Simulation summary

According to DFT (LDA), tetragonal Sb4AlP5 (I-4m2) has an average DOS within approximately ±0.2 eV of the Fermi level of 0.355 states/eV per atom.
According to DFT (r2SCAN), Au4NiGa (Cmmm) has an average DOS within approximately ±0.2 eV of the Fermi level of 0.379 states/eV per atom, a G_VRH of 24.77 GPa, a VRH-averaged elastic modulus E of 70.50 GPa, a Poisson's ratio (Voigt–Reuss–Hill average) of 0.423, a longitudinal acoustic velocity (polycrystalline average) of 3.405 km/s and a vt (polycrystal) of 1.245 km/s.
According to MS2, tetragonal Cu2PbAs2 (I-42d) has an average DOS within approximately ±0.2 eV of the Fermi level of 0.333 states/eV per atom.
According to TASK, tetragonal BaAlTe2F (P4/mmm) has an average DOS within approximately ±0.2 eV of the Fermi level of 0.094 states/eV per atom.
At the LAK level, trigonal MgLaNi2Ga2 (P-3m1) shows an average DOS within approximately ±0.2 eV of the Fermi level of 0.553 states/eV per atom.
At the DFT (PBEsol) level, tetragonal Fe2CdSi (P4/mmm) shows an average DOS within approximately ±0.2 eV of the Fermi level of 0.915 states/eV per atom, a Fermi-surface average of vF of 2.959 10⁵ m/s, a spin polarization ratio near the Fermi energy of -48.50 %, a G_VRH of 80.12 GPa, a VRH-averaged elastic modulus E of 205.3 GPa and a C11 of 274.1 GPa.
At the WC level, Mn3Sn (Pm-3n) (on the lattice of V3Sn) shows an average DOS within approximately ±0.2 eV of the Fermi level of 1.311 states/eV per atom, a spin polarization ratio near the Fermi energy of -34.69 % and a highest spin moment of any atom of 3.211 μB. In the lab, unstrained Mn3Sn (P63/mmc) shows an ordered moment of 2.54 μB (single crystal, for Mn, single-crystal neutron diffraction at 300 K).
At the DFT (PBEsol) level, orthorhombic Ti2PtAl3 (Cmmm) (sheared by +4.5% between the [100] and [010] axes) shows an average DOS within approximately ±0.2 eV of the Fermi level of 0.693 states/eV per atom, a total energy per atom referenced to zero strain of 9.688 meV/atom and a σ_shear of 4.546 GPa.
At the rev-vdW-DF2 level, tetragonal Ca2Ir4InGe3 (P-4m2) (ε_[001] = -3.6%, uniaxial) shows an average DOS within approximately ±0.2 eV of the Fermi level of 0.450 states/eV per atom.
According to TASK, orthorhombic GePb3 (Pmmn) has an average DOS within approximately ±0.2 eV of the Fermi level of 0.197 states/eV per atom.
At the DFT (PBEsol) level, orthorhombic TaMoRuCo4Rh (Amm2) (ε_[100] = +1.5%, uniaxial) shows an average DOS within approximately ±0.2 eV of the Fermi level of 0.811 states/eV per atom, a total energy per atom referenced to zero strain of 3.918 meV/atom and a uniaxial tensile stress (negative in compression) of 6.749 GPa.
At the r²SCAN+rVV10 level, hexagonal MoTaS2Se2 (P-6m2) ((0001) plane strained biaxially by -1.6%) shows an average DOS within approximately ±0.2 eV of the Fermi level of 0.459 states/eV per atom.
According to DFT (r2SCAN), monoclinic CoNiCu4Al4 (Cm) (ε_[001] = -1%, uniaxial) has an average DOS within approximately ±0.2 eV of the Fermi level of 0.519 states/eV per atom, a total energy per atom referenced to zero strain of 0.620 meV/atom and a uniaxial tensile stress (negative in compression) of -1.325 GPa.
At the HISS level, Ca3Ag2Ga (P4/mmm) shows an average DOS within approximately ±0.2 eV of the Fermi level of 0.530 states/eV per atom, a G_VRH of 20.03 GPa, a VRH-averaged elastic modulus E of 50.46 GPa, a C13 of 27.66 GPa, a C44 of 27.03 GPa and a Poisson's ratio (Voigt–Reuss–Hill average) of 0.260.
According to rVV10, rhombohedral Ba2N (R-3m) has an average DOS within approximately ±0.2 eV of the Fermi level of 0.635 states/eV per atom and a Fermi-surface average of vF of 2.779 10⁵ m/s.
At the HSEsol level, tetragonal BaPd2Si2 (P4/nmm) shows an average DOS within approximately ±0.2 eV of the Fermi level of 0.393 states/eV per atom.